Calculated properties

PBEsol predicts that WC-type HfN has a longitudinal speed of sound in a polycrystal of 5.792 km/s, a transverse speed of sound in a polycrystal of 3.315 km/s and an elastic Debye temperature of 483.8 K. Measurements on HfN (B1, Fm-3m) find a Debye temperature of 421 K (calorimetric, computed per mole of metal atoms only, low-temperature specific heat).
SevenNet-0 (machine-learned potential) gives WCo2 (Fd-3m) a lowest optical phonon at the zone centre (negative if imaginary) of -96.44 cm⁻¹.
optB88-vdW gives P₂PbSi (R3m, #160) (+1.6% isotropic strain within the (0001) plane) a volume of 28.0 Å³ per atom.
PBE+D3 gives Ag₆BiSn (Pmm2, #25) (remark: doubtful: it includes the strain energy of another functional's geometry) a formation energy of 0.03 eV per atom.
PET-OMat-S (machine-learned potential) gives C₂NbTa (P-6, #174) (+2.4% biaxial strain in (0001), no Poisson relaxation) an energy relative to the unstrained cell of 23.97 meV/atom and a mean in-plane stress, positive in tension of 12.56 GPa.
PBE predicts that In₂Se₄Zn (I-4, #82) (+1% isotropic strain within the (001) plane) (remark: without LO-TO splitting) has a highest zone-center phonon of 198 cm⁻¹.
SevenNet-0 (machine-learned potential) gives In2GaAlS6 (Cm) a volume of 21.9 Å³ per atom.
LDA predicts that klockmannite CuSe (P6₃/mmc, #194) (-1.2% isotropic strain within the (0001) plane) has a lattice constant a of 3.870 Å, a lattice constant c of 17.11 Å, a density of 6.400 g/cm³, a mean distance to the nearest neighbour of 2.301 Å, a shortest distance from Se to its first shell of neighbours of 2.234 Å and a longest distance from Se to its first shell of neighbours of 2.408 Å. When unstrained CuSe (klockmannite, P63/mmc) is measured, the density is 6.122 g/cm³ (298 K, X-ray density). When unstrained CuSe (klockmannite, approximately B18 type, P63/mmc) is measured, a = 3.94, c = 17.25 Å (subcell; superstructure a'=12a).
PBEsol gives FNi₂ScSe₃ (P-6m2, #187) a volume of 15.2 Å³ per atom.
PBEsol gives In₃N₄Sc (Pm, #6) a shear modulus (Hill average) of 49.38 GPa, a Young's modulus (Hill average) of 132.4 GPa, a Poisson's ratio (Hill average) of 0.341, a longitudinal speed of sound in a polycrystal of 5.790 km/s and a transverse speed of sound in a polycrystal of 2.843 km/s.
RPBE predicts that IrPtSi2 (P21/m) (+1.5% biaxial strain in the (100) plane) has a calculated band gap of 0.00 eV.
PBEsol gives Fe₃NV (P4/mmm, #123) (-1.5% isotropic strain within the (110) plane) (remark: doubtful) a density of states within about 0.2 eV of the Fermi level of 0.943 states/eV per atom, a spin polarisation near the Fermi level of -6.33 %, a largest spin moment on one atom of 2.194 μB, an energy relative to the unstrained cell of 7.679 meV/atom and a mean in-plane stress, positive in tension of -8.174 GPa.
LDA gives tetradymite-type Sb₂SeTe₂ (remark: without LO-TO splitting) a highest zone-center phonon of 180 cm⁻¹. In experiments on it, the highest zone-centre phonon is 168 cm⁻¹ (rhombohedral tetradymite-type, 300 K, polarised micro-Raman).
PET-OMat-S (machine-learned potential) predicts that NbO₄Ta (Cmmm, #65) (remark: without LO-TO splitting) has a highest zone-center phonon of 667 cm⁻¹.
PBE+D3(BJ) gives Se₂TeZn₃ (P-3m1, #164) a bulk modulus of 73 GPa.
PBEsol predicts that Si₁₁Sn (C222, #21) (-0.75% isotropic strain within the (001) plane) (remark: doubtful) has an energy relative to the unstrained cell of 1.480 meV/atom.